Calculated properties

| crystal | space group | system | theory | remark | result | experiment |
|---|---|---|---|---|---|---|
| rhombohedral Hg2Mg3SSe4 | R3m, no. 160 | - | r2SCAN | - | formation energy from the elements -0.97 eV/atom | - |
| monoclinic Ti2Nb2C3 | C2/m, no. 12 | - | r2SCAN | - | mean atomic volume 12.1 Å^3/atom | - |
| hexagonal NpAlGa | P6/mmm, no. 191 | ordered, space group P6/mmm, 20% unlike pairs | PBEsol | - | magnetic moment per atom 1.17 Bohr magnetons per atom | - |
| orthorhombic Ta6CrMo5 | Immm, no. 71 | - | r2SCAN | - | Debye temperature Θ_D from the average sound velocity 303.8 K | - |
| tetragonal CO2 | P42/mnm, no. 136 | - | RPA@r2SCAN | - | energy difference ΔE with respect to the Pnma phase -7.90 meV/atom | - |
| monoclinic C2H6O6 | P21/c, no. 14 | - | PET-MAD-S 1.6+D3(BJ) (machine-learned potential) | without LO-TO splitting | highest Γ-point phonon frequency 3158 cm⁻¹ | highest zone-centre phonon 3498 cm⁻¹ (295 K, polarized infrared reflectance) |
| rhombohedral MnAl2TiO6 | R3, no. 146 | +0.5% biaxial strain parallel to (0001) | r2SCAN+rVV10 | not the ground state | calculated bandgap 1.55 eV | - |
| Ta2Mo2S7Te | P3m1 | +1% uniaxial strain along [1-100] | r2SCAN+D3(BJ) | - | density of states within about 0.4 eV of the Fermi energy 0.348 states/eV per atom; strain energy 1.056 meV/atom; uniaxial stress σ (positive in tension) 1.858 GPa | - |
| monoclinic RuO4 | C2/c, no. 15 | - | HSE06+D3(BJ) | - | electron effective mass m* 2.20 m0 | - |
| tetragonal CoZn6Pd | P4/mmm, no. 123 | - | BEEF-vdW | - | density of states within about 0.2 eV of the Fermi energy 0.530 states/eV per atom | - |
| tetragonal Pb3HgTe4 | P4/mmm, no. 123 | - | PET-MAD-S 1.6 (machine-learned potential) | - | c44 11.02 GPa; Poisson's ratio from the Hill-averaged bulk and shear moduli 0.291; aggregate compressional wave velocity V_P 2.803 km s⁻¹; v_t (polycrystal) 1.520 km s⁻¹; Debye temperature Θ_D from the average sound velocity 156.5 K | - |
| Mo2Ru3 | I4/mmm | - | PBEsol | - | formation energy from the elements 0.26 eV/atom | - |
| monoclinic In3GaAl2Sb5P | Cm, no. 8 | - | MS0 | - | formation energy from the elements -0.20 eV/atom | - |
| tetragonal LiNbIrAl | P-42m, no. 111 | - | WC | - | density of states within about 0.4 eV of the Fermi energy 0.254 states/eV per atom | - |
| AgTlO2 | R-3m | +3.6% biaxial strain in the (11-20) plane | r2SCAN | - | density of states within about 0.2 eV of the Fermi energy 0.188 states/eV per atom; avg. Fermi velocity v_F 2.259 10⁵ m/s; strain energy 23.05 meV/atom; half-trace of the in-plane stress tensor (compression negative) 6.366 GPa | - |
| monoclinic KAlSe2 | C2/c, no. 15 | - | PBEsol | - | mean atomic volume 29.3 Å^3/atom | - |